Calculated properties

Crystal & Space group & System & Theory & Result & experimental value \\
\hline
AlBN2 & P3m1 & - & DFT (PBE) & lattice parameter along the a axis 2.860 angstrom; c 9.391 angstrom; density 3.285 g/cc; ⟨d_NN⟩ 1.665 angstrom; shortest center-to-vertex distance in the N coordination polyhedron 1.523 angstrom; maximum distance from N to its first-shell neighbors 1.901 angstrom & - \\
PtAs2 & Pa-3 & - & DFT (PBEsol) & lattice parameter along the a axis 5.983 angstrom; density 10.70 g/cc; ⟨d_NN⟩ 2.450 angstrom & a = 5.966 Å (diffraction), density = 10.5 g/cm³ (sperrylite, mineral, specific gravity) \\
AgKCs2F6 & Fm-3m & - & DFT (r2SCAN) & lattice parameter along the a axis 9.206 angstrom; density 4.485 g/cc; ⟨d_NN⟩ 2.365 angstrom & a = 9.175 Å (cubic) \\
SnGeTe2 & Pmn21 & +1.6% (010) biaxial strain & rVV10 & lattice parameter along the a axis 4.467 angstrom; lattice constant b 12.16 angstrom; c 4.829 angstrom; density 5.655 g/cc; ⟨d_NN⟩ 2.910 angstrom; shortest center-to-vertex distance in the Te coordination polyhedron 2.806 angstrom & - \\
RuPbBa2O6 & C2/m & - & DFT (PBE) & lattice parameter along the a axis 11.08 angstrom; lattice constant b 3.378 angstrom; c 8.051 angstrom; density 7.482 g/cc; ⟨d_NN⟩ 2.220 angstrom; lattice angle β of the conventional cell 90.09 deg & - \\
ZrHf3N4 & R-3m & - & DFT (PBE) & lattice parameter along the a axis 3.214 angstrom; c 31.61 angstrom; density 12.03 g/cc; ⟨d_NN⟩ 2.262 angstrom; shortest center-to-vertex distance in the Hf coordination polyhedron 2.242 angstrom; maximum distance from Hf to its first-shell neighbors 2.275 angstrom & - \\
MgSeO4 & Cmcm & - & DFT (PBE) & lattice parameter along the a axis 5.497 angstrom; lattice constant b 8.342 angstrom; c 6.681 angstrom; density 3.627 g/cc; ⟨d_NN⟩ 1.725 angstrom & - \\
AlGaN2 & P3m1 & P3m1 atomic arrangement with 50% mixed pairs & DFT (PBEsol) & lattice parameter along the a axis 3.148 angstrom; c 15.30 angstrom; density 4.733 g/cc; ⟨d_NN⟩ 1.909 angstrom & - \\
Cd2Mg5O7 & I4/mmm & - & DFT (PBE) & lattice parameter along the a axis 3.158 angstrom; c 31.03 angstrom; density 4.921 g/cc; ⟨d_NN⟩ 2.116 angstrom; shortest center-to-vertex distance in the Cd coordination polyhedron 2.233 angstrom; maximum distance from Cd to its first-shell neighbors 2.354 angstrom & - \\
LiKH2O2 & Pm & -2% (100) biaxial strain & DFT (PBE) & lattice parameter along the a axis 4.298 angstrom; lattice constant b 3.537 angstrom; c 5.425 angstrom; density 1.689 g/cc; ⟨d_NN⟩ 1.403 angstrom; shortest center-to-vertex distance in the H coordination polyhedron 0.969 angstrom & - \\
Al3Ag & Cmmm & uniaxial strain ∥ [010]: +0.8% & DFT (PBEsol) & lattice parameter along the a axis 5.634 angstrom; lattice constant b 8.067 angstrom; c 2.875 angstrom; density 4.798 g/cc; ⟨d_NN⟩ 2.817 angstrom; shortest center-to-vertex distance in the Al coordination polyhedron 2.817 angstrom & - \\
D023 Al3Zr & I4/mmm & -2% (001) biaxial strain & DFT (PBEsol) & lattice parameter along the a axis 3.905 angstrom; c 17.33 angstrom; density 4.328 g/cc; ⟨d_NN⟩ 2.762 angstrom; shortest center-to-vertex distance in the Al coordination polyhedron 2.761 angstrom; maximum distance from Al to its first-shell neighbors 2.990 angstrom & unstrained Al3Zr (I4/mmm): density = 4.098 g/cm³ (X-ray density); unstrained Al3Zr (tetragonal, I4/mmm): a = 4.01, c = 17.32 Å \\
Ba2SbI & P4/mmm & - & DFT (PBE) & lattice parameter along the a axis 5.074 angstrom; c 7.016 angstrom; density 4.812 g/cc; ⟨d_NN⟩ 3.508 angstrom; shortest center-to-vertex distance in the Ba coordination polyhedron 3.508 angstrom; maximum distance from Ba to its first-shell neighbors 3.588 angstrom & - \\
cubic ZrBaO3 & - & uniaxial strain ∥ [111]: -0.5% & DFT (PBE) & lattice parameter along the a axis 4.233 angstrom; density 6.056 g/cc; ⟨d_NN⟩ 2.290 angstrom; shortest center-to-vertex distance in the Ba coordination polyhedron 2.987 angstrom; maximum distance from Ba to its first-shell neighbors 2.999 angstrom; mean strain normal to the load axis 0.131 % & unstrained ZrBaO3 (Pm-3m): density = 6.26 g/cm³ (pycnometry); unstrained ZrBaO3 (cubic perovskite, Pm-3m): a = 4.192 Å (powder, 300 K, X-ray diffraction) \\
TiHfSrBaO6 & F-43m & - & DFT (PBE) & lattice parameter along the a axis 8.168 angstrom; density 6.671 g/cc; ⟨d_NN⟩ 2.180 angstrom & - \\
AlB2N3 & P63mc & -0.5% (0001) biaxial strain & DFT (LDA) & lattice parameter along the a axis 2.711 angstrom; c 13.56 angstrom; density 3.487 g/cc; ⟨d_NN⟩ 1.586 angstrom; shortest center-to-vertex distance in the B coordination polyhedron 1.511 angstrom; maximum distance from B to its first-shell neighbors 1.653 angstrom & - \\
In6P5As & C222 & - & DFT (r2SCAN) & lattice parameter along the a axis 5.939 angstrom; lattice constant b 17.82 angstrom; c 5.940 angstrom; density 4.855 g/cc; ⟨d_NN⟩ 2.565 angstrom & - \\
PtSr2TeO6 & I4/m & - & DFT (PBE) & lattice parameter along the a axis 5.760 angstrom; c 8.370 angstrom; density 7.103 g/cc; ⟨d_NN⟩ 2.186 angstrom; shortest center-to-vertex distance in the Pt coordination polyhedron 2.068 angstrom; maximum distance from Pt to its first-shell neighbors 2.090 angstrom & - \\
10H-ZnS & P63mc & - & DFT (PBEsol) & lattice parameter along the a axis 3.789 angstrom; c 30.95 angstrom; density 4.205 g/cc; ⟨d_NN⟩ 2.320 angstrom; shortest interatomic distance involving Zn 2.320 angstrom & a = 3.824, c = 31.2 Å (wurtzite 10H); ZnS (phase not stated): density = 4 g/cm³ (powder, typical pigment grade) \\
LaZn2Pt3 & Cmmm & - & DFT (PBEsol) & lattice parameter along the a axis 5.251 angstrom; lattice constant b 9.356 angstrom; c 4.328 angstrom; density 13.35 g/cc; ⟨d_NN⟩ 2.692 angstrom; shortest center-to-vertex distance in the Pt coordination polyhedron 2.617 angstrom & - \\
RuZrSr2O6 & C2/m & uniaxial strain ∥ [100]: +0.75% & DFT (PBEsol) & lattice parameter along the a axis 9.843 angstrom; lattice constant b 5.634 angstrom; c 5.702 angstrom; density 5.999 g/cc; ⟨d_NN⟩ 2.097 angstrom; shortest center-to-vertex distance in the Ru coordination polyhedron 1.974 angstrom & - \\
AlInO3 & Cm & - & DFT (PBEsol) & lattice parameter along the a axis 12.06 angstrom; lattice constant b 3.141 angstrom; c 5.920 angstrom; density 5.655 g/cc; ⟨d_NN⟩ 1.901 angstrom; lattice angle β of the conventional cell 96.30 deg & - \\
GaInAu2O4 & C2/m & uniaxial strain ∥ [001]: -1% & DFT (r2SCAN) & lattice parameter along the a axis 12.46 angstrom; lattice constant b 3.162 angstrom; c 5.440 angstrom; density 10.04 g/cc; ⟨d_NN⟩ 2.036 angstrom; shortest center-to-vertex distance in the Ga coordination polyhedron 1.976 angstrom & - \\
SnSi3 & P3m1 & - & DFT (PBE) & lattice parameter along the a axis 4.052 angstrom; c 6.731 angstrom; density 3.522 g/cc; ⟨d_NN⟩ 2.436 angstrom & - \\
Sb4Al2P3As3 & P3m1 & at 2 GPa & PBE+D3(BJ) & lattice parameter along the a axis 3.814 angstrom; c 24.46 angstrom; density 4.626 g/cc; ⟨d_NN⟩ 2.514 angstrom; shortest center-to-vertex distance in the Sb coordination polyhedron 2.604 angstrom; maximum distance from Sb to its first-shell neighbors 2.687 angstrom & - \\
Ba3Ti2SnO9 & Cmmm & at 10 GPa & DFT (r2SCAN) & lattice parameter along the a axis 5.617 angstrom; lattice constant b 16.85 angstrom; c 3.983 angstrom; density 6.787 g/cc; ⟨d_NN⟩ 2.122 angstrom & - \\
In2SeS & Pmn21 & at 2 GPa & DFT (PBE) & lattice parameter along the a axis 4.061 angstrom; lattice constant b 4.458 angstrom; c 10.93 angstrom; density 5.716 g/cc; ⟨d_NN⟩ 2.584 angstrom; shortest center-to-vertex distance in the S coordination polyhedron 2.539 angstrom & - \\
SnCrLu & Pnma & - & DFT (PBE) & lattice parameter along the a axis 7.339 angstrom; lattice constant b 4.380 angstrom; c 8.350 angstrom & - \\
K2MnV2O7 & P-421m & - & PBE+U & lattice parameter along the a axis 8.756 angstrom; c 5.681 angstrom & a = 8.609, c = 5.537 Å (single crystal, single-crystal X-ray diffraction) \\
Ni4MnC2P & I4/mcm & - & DFT (PBE) & lattice parameter along the a axis 5.107 angstrom; c 11.83 angstrom & - \\
NaLiTaNbO6 & R3 & +3.6% biaxial strain in the (0001) plane & DFT (PBE) & lattice parameter along the a axis 5.583 angstrom; c 13.72 angstrom; density 5.380 g/cc; ⟨d_NN⟩ 1.998 angstrom; shortest center-to-vertex distance in the Li coordination polyhedron 2.192 angstrom; maximum distance from Li to its first-shell neighbors 2.483 angstrom & - \\
PtLa2Si6 & Amm2 & - & DFT (PBEsol) & lattice parameter along the a axis 4.086 angstrom; lattice constant b 3.987 angstrom; c 22.07 angstrom; density 5.924 g/cc; ⟨d_NN⟩ 2.531 angstrom & - \\